Computed values

Experimentally, Nb (Im-3m) has a volume of 18.07 Å³/atom (diffraction). We ran HISS on A15 niobium metal and found that its volume per atom is 18.4 Å³ per atom.

When LiMn2IO6 [R3] is calculated with SevenNet-0 (machine-learned potential), the volume per atom is 12.0 Å³ per atom.

When LiSc2TaO6 [R3, #146] (+0.75% biaxial strain in the (0001) plane) is calculated with WC, the volume per atom is 11.5 Å³ per atom.

When CsYIn2BrCl5 [P1, #1] is calculated with HSE, the volume per atom is 38.5 Å³ per atom.

When Y3SbTe2 [Immm, #71] is calculated with r²SCAN, the volume per atom is 29.6 Å³ per atom.

When TiRuAl2 [F-43m] (at 12 GPa) is calculated with PET-OMat-S (machine-learned potential), the volume per atom is 13.7 Å³ per atom.

When SnPtO4 [P2/m, #10] is calculated with GGA-PBEsol, the volume per atom is 11.4 Å³ per atom.

We ran r²SCAN on MnCoTe [F-43m] (+3% uniaxial strain along [111]) and found that its volume per atom is 16.9 Å³ per atom.

Measurements on unstrained Ga2S3 (Cc) find a volume of 21.34 Å³/atom (294 K, diffraction). We ran MACE-MPA-0 (machine-learned potential) on hexagonal gallium sesquisulfide (-1% biaxial strain in the (0001) plane) and found that its volume per atom is 22.6 Å³ per atom.

In the lab, IrO2 (P42/mnm) shows a volume of 10.68 Å³/atom (diffraction). We ran WC on rutile-type iridium dioxide and found that its volume per atom is 10.5 Å³ per atom.

We ran SCAN on Si3C [P3m1, #156] (at 5 GPa) and found that its volume per atom is 14.1 Å³ per atom.

When RuCu2Al2 [P3m1, #156] is calculated with LDA, the volume per atom is 13.9 Å³ per atom.